Pb<sub>4</sub>CCl<sub>4</sub> (I4/mmm); r2SCAN meta-GGA; volume per atom 25.3 Å3/atom
LaLuAl<sub>2</sub>O<sub>6</sub> (Pmma), (010) biaxial strain, ε = -2.4%; DFT (PBE); elastic strain energy 17.49 meV/atom; half-trace of the in-plane stress tensor (compression negative) -11.08 GPa
gallium monophosphide (GaP), at the lattice parameters of GaAs; r2SCAN meta-GGA (remark: without LO-TO splitting); ω<sub>max</sub>(Γ) 311 cm^-1 [measured: unstrained GaP (zinc blende, F-43m): highest zone-centre phonon 367 cm⁻¹ (Raman spectroscopy)]
SiGe<sub>5</sub>N<sub>8</sub> (Pm), (001) biaxial strain, ε = +0.8%; DFT (PBE); m<sub>e</sub>* 0.26 m_e
InGaN<sub>2</sub> (P3m1), uniaxially strained by -0.5% along [11-20]; revPBE; calculated direct band gap 0.387 eV [measured: In0.5Ga0.5N (alloy, wurtzite, P63mc): band gap 1.75 eV (film, 295 K, optical absorption)]
InGe<sub>2</sub>SbS<sub>5</sub>, ultrathin sheet, +1.2% in-plane biaxial strain; GLLB-SC; m<sub>e</sub>* 0.26 m_e
Cd<sub>3</sub>Zn<sub>5</sub>S<sub>8</sub> (P3m1); Stillinger-Weber (force field); B<sub>0</sub> 82 GPa
C1b MnPtSn; DFT (PBE); volume per atom 20.0 Å3/atom [measured: volume 20.47 Å³/atom (diffraction)]
YSeH (P-6m2); HSE06@PBE; calculated E<sub>g</sub> 2.30 eV
Sn<sub>3</sub>PbS<sub>2</sub>Se<sub>2</sub>, ultrathin sheet; DFT (PBEsol) (remark: doubtful); conduction band minimum below the vacuum level 3.12 eV
elemental sulfur (S) (Pm-3m); PBEsol+SOC (remark: doubtful); average band velocity magnitude at E<sub>F</sub> 14.99 10⁵ m/s
W<sub>3</sub>MoSe<sub>6</sub>Te<sub>2</sub> (Pmm2); PBE+D3(BJ); calculated E<sub>g</sub> 0.76 eV
half-Heusler NiMnSb (F-43m), uniaxially strained by +1.2% along [001]; CHGNet 0.3.0 (machine-learned potential); volume per atom 17.4 Å3/atom [measured: unstrained NiMnSb (F-43m): volume 17.35 Å³/atom (diffraction)]
Ba<sub>2</sub>BiNbO<sub>6</sub> (P4/mmm), at 6 GPa; PET-OMAD-S (machine-learned potential); volume per atom 14.9 Å3/atom
ScInN2 (C2/m); r2SCAN meta-GGA; hole eff. mass (directional harmonic avg.) 0.554 m_e
zinc telluride (ZnTe), (001) biaxial strain, ε = +3.6%; WC; m<sub>e</sub>* 0.06 m_e [measured: unstrained ZnTe (F-43m): electron mass 0.12 m_e (average weighted mass)]